Calculated properties

Formula & Space group & Theory & Remark & Highest zone-center phonon frequency [cm⁻¹] & observed \\
\hline
triclinic KHgSnF$_{6}$ & P$\bar{1}$, triclinic & r2SCAN & without LO-TO splitting & 593 & - \\
triclinic Hf$_{3}$Cl$_{10}$ & P$\bar{1}$, triclinic & PBEsol & without LO-TO splitting & 351 & - \\
NaOH·2H2O & Amm2 & r²SCAN+rVV10 & without LO-TO splitting & 3764 & - \\
MgBAsO4 & Pnma & HSE06 & without LO-TO splitting & 1445 & - \\
tetragonal Rb$_{2}$PtI$_{4}$ & P4/mmm, tetragonal & r²SCAN+rVV10 & without LO-TO splitting & 181 & - \\
brannerite-type zinc metavanadate & - & r2SCAN & without LO-TO splitting & 950 & highest zone-centre phonon = 914 cm⁻¹ (powder, Raman) \\
orthorhombic Ba$_{2}$CaCl$_{6}$ & Immm, orthorhombic & r²SCAN+rVV10 & without LO-TO splitting & 208 & - \\
2H-CdI2 & P-3m1 & r²SCAN+D4 & without LO-TO splitting & 134 & - \\
monoclinic LiZn$_{2}$Cl$_{5}$ & P2$_{1}$, monoclinic & r²SCAN+rVV10 & without LO-TO splitting & 418 & - \\
orthorhombic Cs$_{2}$LuF$_{5}$ & Imm2, orthorhombic & r2SCAN & without LO-TO splitting & 442 & - \\
monoclinic Mg(SCN)$_{2}$ (magnesium thiocyanate) & C2/m, monoclinic & LDA & without LO-TO splitting & 2038 & - \\
orthorhombic NaAlSeS & Ima2, orthorhombic & r²SCAN+rVV10 & without LO-TO splitting & 474 & - \\
orthorhombic RbGeBr$_{3}$ (rubidium germanium bromide) & Pna2$_{1}$, orthorhombic & r²SCAN+rVV10 & without LO-TO splitting & 216 & - \\
stannite Cu$_{2}$HgGeS$_{4}$ & - & r²SCAN+rVV10 & without LO-TO splitting & 380 & - \\
tetragonal CsCuF$_{4}$ & I4/mcm, tetragonal & r²SCAN+rVV10 & without LO-TO splitting & 679 & - \\
tetragonal Rb$_{2}$LiCl$_{3}$ & P4/nmm, tetragonal & r²SCAN+rVV10 & without LO-TO splitting & 488 & - \\
tetragonal HgBr (mercurous bromide) & I4/mmm, tetragonal & r²SCAN+rVV10 & without LO-TO splitting & 209 & highest zone-centre phonon = 220 cm⁻¹ (Raman and infrared spectroscopy) \\
triclinic K$_{2}$Ca$_{3}$Si$_{3}$O$_{10}$ & P$\bar{1}$, triclinic & r2SCAN & without LO-TO splitting & 1076 & - \\
orthorhombic K$_{2}$NiS$_{2}$ & Immm, orthorhombic & r²SCAN+rVV10 & without LO-TO splitting & 358 & - \\
elpasolite Cs2NaBiF6 & - & r2SCAN & without LO-TO splitting & 452 & - \\
rhombohedral KTlO & R3m, rhombohedral & r²SCAN+rVV10 & without LO-TO splitting & 365 & - \\
triclinic ordered K$_{0.5}$Na$_{0.5}$AlSiO$_{4}$ & P1, triclinic & r2SCAN & without LO-TO splitting & 1085 & - \\
Li2BeSe2 & P-4m2 & r²SCAN+rVV10 & without LO-TO splitting & 565 & - \\
CsScSe2 & R-3m & r²SCAN+rVV10 & without LO-TO splitting & 274 & - \\